rev-vdW-DF2 predicts that Ti₄AlSn (C2/m) has an atomic volume of 17.3 Å3/atom.
r2SCAN meta-GGA gives FrOsF₆ (R3̄m) an atomic volume of 19.6 Å3/atom.
optB86b-vdW predicts that WN (P63mc) has an atomic volume of 10.2 Å3/atom. Experiment gives WN (P-6m2) a volume of 10.23 Å³/atom (diffraction).
HISS predicts that SrAg₂GaGe (I4mm) has an atomic volume of 21.9 Å3/atom.
r²SCAN0 gives wurtzite BP (P63mc) (+0.5% biaxial strain in the (10-10) plane) an atomic volume of 11.6 Å3/atom. In the lab, unstrained BP (F-43m) shows a volume of 11.77 Å³/atom (diffraction).
DFT (PBEsol) predicts that Ca₄CdTe₅ (I4/mmm) has an atomic volume of 30.4 Å3/atom.
PBEsol+D4 predicts that Ca₃SeC₃ (Cmmm) has an atomic volume of 20.3 Å3/atom.
HSE06 hybrid DFT gives zinc-blende SiGe (F-43m) (+2.25% uniaxial strain along [110]) an atomic volume of 21.7 Å3/atom.
HSE06 hybrid DFT predicts that BeZnSnPbBi₄ (I4̄) has an atomic volume of 33.2 Å3/atom.
HSE06 hybrid DFT predicts that Mn₂CoGe (F4̄3m) (-2% (001) biaxial strain) (remark: doubtful: the run may have ended in a false, metastable or unconverged electronic or spin state) has an atomic volume of 13.4 Å3/atom.
DFT (PBEsol) predicts that Sr₂AuN (R3m) has an atomic volume of 23.2 Å3/atom. Experimentally, Sr2AuN (Cmcm) has a volume of 23.61 Å³/atom (diffraction).
DFT-LDA predicts that AgScTe₂ (P4̄m2) has an atomic volume of 31.7 Å3/atom.